Calculations on Zr4IrCu [No. 97] with DFT-r2SCAN yield a V/N of 19.5 Å3/atom.
With DFT-r2SCAN, we obtain for KHoTi2O6 [No. 31] a V/N of 11.4 Å3/atom.
Calculations on ordered Sr0.5Ca0.5PdH2 [No. 123] with DFT-r2SCAN yield a V/N of 12.8 Å3/atom.
With DFT-r2SCAN, we obtain for MgNi4Be3 [No. 123] a V/N of 9.8 Å3/atom.
Calculations on AgAuBr4 [No. 140] with r2SCAN+rVV10 yield a V/N of 26.9 Å3/atom.
Calculations on BaPoO3 [No. 167] with r2SCAN+rVV10 yield a V/N of 16.8 Å3/atom.
With DFT-PBEsol, we obtain for BaBC7 [No. 187] a V/N of 12.8 Å3/atom.
Calculations on LiSrH2F [No. 123] with DFT-r2SCAN yield a V/N of 11.0 Å3/atom.
With DFT-r2SCAN, we obtain for NaVWO6 [No. 8] a V/N of 12.8 Å3/atom.
Calculations on BaAu2(SO4)2 [No. 68] with r2SCAN+rVV10 yield a V/N of 15.0 Å3/atom.
With r2SCAN+rVV10, we obtain for RuOsGe3 [No. 116] a V/N of 15.2 Å3/atom.
Calculations on Tl4BS3Br [Cm] with DFT-r2SCAN yield a V/N of 28.8 Å3/atom.
Calculations on SrSiN2 [No. 166] with DFT-r2SCAN yield a V/N of 11.3 Å3/atom. Measurements on SrSiN2 (P21/c) find a volume of 13.71 Å³/atom (150 K, diffraction).
Calculations on wurtzite AlN [P63mc] with DFT-r2SCAN yield a V/N of 10.4 Å3/atom. When it is measured, the volume is 10.43 Å³/atom (diffraction).
With r2SCAN+rVV10, we obtain for K2LiAs [No. 63] a V/N of 29.8 Å3/atom.
Calculations on RbAuP [C2/m] with r2SCAN+rVV10 yield a V/N of 26.7 Å3/atom.
With DFT-r2SCAN, we obtain for Ni4SiP7 [No. 1] a V/N of 14.8 Å3/atom.
Calculations on Li3Zn [No. 225] with DFT-r2SCAN yield a V/N of 16.4 Å3/atom.
Calculations on BiO(HCO2) [No. 11] with r2SCAN+D4 yield a V/N of 11.8 Å3/atom.
With DFT-r2SCAN, we obtain for Mg4Au3Bi [No. 123] a V/N of 19.8 Å3/atom.
With DFT-r2SCAN, we obtain for RaPdHg [No. 194] a V/N of 30.8 Å3/atom.
Calculations on Lu2MgPo4 [No. 10] with r2SCAN+rVV10 yield a V/N of 32.9 Å3/atom.
Calculations on BiBr2F [No. 71] with vdW-DF-cx yield a V/N of 30.2 Å3/atom.
Calculations on CsSc(CO3)2 [R-3m] with DFT-HSE06 yield a V/N of 14.8 Å3/atom.
Calculations on In5S2Cl [No. 140] with r2SCAN+rVV10 yield a V/N of 25.6 Å3/atom.
With r2SCAN+rVV10, we obtain for CsCdP [Cmcm] a V/N of 36.3 Å3/atom.
Calculations on YAlTe3 [No. 160] with optB86b-vdW yield a V/N of 33.5 Å3/atom.
Calculations on BaHPO3 [R3m] with r2SCAN+rVV10 yield a V/N of 14.3 Å3/atom.
With DFT-r2SCAN, we obtain for BiSb [No. 166] a V/N of 34.3 Å3/atom.
Calculations on CaAl2S4 [No. 82] with r2SCAN+rVV10 yield a V/N of 22.5 Å3/atom.
Calculations on Ba2NiPtO6 [No. 164] with r2SCAN+rVV10 yield a V/N of 14.0 Å3/atom.
Calculations on ordered Sr0.5Ca0.5GaSi [No. 187] with DFT-r2SCAN yield a V/N of 22.7 Å3/atom.